First-principles data

According to DFT-LDA, Heusler SnMnPd2 has a μ_spin(Mn) of 3.71 Bohr magnetons. When it is measured, the ordered moment is 4.2 μB (for Mn).

According to HSEsol, K3B6O10Br [R3m] has a formation energy of -2.5 eV atom⁻¹.

According to HSE06+D3, DyCuGe [P63mc] has a Debye temperature (ΘD) of 364 K.

At the r²SCAN with independent particles and HSE06's gap, where absorption reaches 1 per μm level, melilite-type CdSr2Ge2OS6 (geometry optimized with r2SCAN) (remark: by direct transitions alone, 0.18 eV above the indirect gap) shows a theoretical optical energy gap of 3.76 eV. Experimentally, it has a band gap of 3.13 eV (tetragonal).

According to r²SCAN+D3, tetragonal WSi2 has a compression modulus of 243 GPa. As measured, it has a bulk modulus of 222 GPa.

At the r²SCAN+rVV10 level, Cr2SiO4 [Fddd] shows a formation energy of -2.4 eV atom⁻¹.

At the HSE06, corrected for spin-orbit coupling level, Pb4V2O4(Se2O5)(SeO3)4 [Fdd2] shows a formation energy of -1.2 eV atom⁻¹.

According to vdW-DF2, Ga3Nd3Ge2O10S3 [P-62c] has a formation energy of -2.3 eV atom⁻¹.

At the r2SCAN meta-GGA level, Cs3Bi2Br9 [P-3m1] shows an energy required to separate the solid into free neutral atoms of 2.76 eV atom⁻¹.

According to rev-vdW-DF2, InNaSe2 [R-3m] has a mean atomic volume of 24 Å3/atom. Experimentally, InNaSe2 (R-3m) has a volume of 23.79 Å³/atom (diffraction).

According to vdW-DF-cx, InTi2C MAX phase (remark: without LO-TO splitting) has a highest-frequency Γ mode without LO–TO splitting of 646 cm-1.

According to MS2, HgYCsSe3 [Cmcm] has a unit-cell parameter a of 4.252 Å, a lattice parameter b of 16.144 Å and a c-axis lattice parameter of 11.036 Å. Experimentally, it has a = 4.223, b = 15.839, c = 10.997 Å (153 K, diffraction, on the paper's own axes).